tetragonal Co3Fe6Ti in No. 123 | GGA-PBE | atomic volume 11.9 Å^3/atom
trigonal Nb6Mg3O11 in No. 164 | r²SCAN | atomic volume 11.8 Å^3/atom [experiment: volume 11.80 Å³/atom (diffraction)]
tetragonal Sn2MnO6 in No. 113 | r2SCAN+U | atomic volume 11.1 Å^3/atom
monoclinic CrGd3S6 in No. 12 | GGA-PBE | atomic volume 21.5 Å^3/atom
Li3ZnInSi2 in R3m | r2SCAN+rVV10 | atomic volume 16.8 Å^3/atom
ramsdellite MnO2 in No. 62 | GGA-PBE | atomic volume 10.2 Å^3/atom [experiment: volume 9.87 Å³/atom (diffraction)]
hexagonal Hf4S in No. 194 | r2SCAN+rVV10 | atomic volume 20.4 Å^3/atom
tetragonal Ni4CaAs4 in No. 123 | r2SCAN+rVV10 | atomic volume 17.2 Å^3/atom
rhombohedral RuMnF6 in No. 148 | r2SCAN+U | atomic volume 13.2 Å^3/atom
orthorhombic Sn7La3 in No. 65 | GGA-PBE | atomic volume 28.8 Å^3/atom [experiment: volume 28.15 Å³/atom (293 K, diffraction)]
S2O3Br3 in C2 | r2SCAN+D4 | atomic volume 24.5 Å^3/atom
monoclinic Fe2CoNaKO5 in No. 4 | r²SCAN | atomic volume 13.8 Å^3/atom
triclinic TcMnI2Br4 in No. 1 | r2SCAN+U | atomic volume 33.5 Å^3/atom
A15 Ti3Sb | r²SCAN | atomic volume 17.9 Å^3/atom [experiment: volume 17.76 Å³/atom (diffraction)]
cubic Cu2PtTe in No. 216, no spin | r²SCAN | atomic volume 16.0 Å^3/atom
La2CCl2 in P-3m1, no spin | GGA-PBE | atomic volume 28.9 Å^3/atom
hexagonal Be4Ni3B3 in No. 186 | GGA-PBE | atomic volume 7.9 Å^3/atom
monoclinic IrNiCa2O6 in No. 12 | r²SCAN | atomic volume 11.3 Å^3/atom
monoclinic FeLiBr4 in No. 14 | r2SCAN+rVV10 | atomic volume 27.8 Å^3/atom
monoclinic EuB2O3F2 in No. 14 | r²SCAN | atomic volume 9.9 Å^3/atom
tetragonal Al2Ni2La in No. 139 | r²SCAN | atomic volume 18.0 Å^3/atom
Mn2ReN3 in P63/mmc | r²SCAN | atomic volume 10.6 Å^3/atom
orthorhombic In3Ni2Tm in No. 44 | r²SCAN | atomic volume 18.9 Å^3/atom
cubic HgPtRbCs in No. 216 | r²SCAN | atomic volume 35.3 Å^3/atom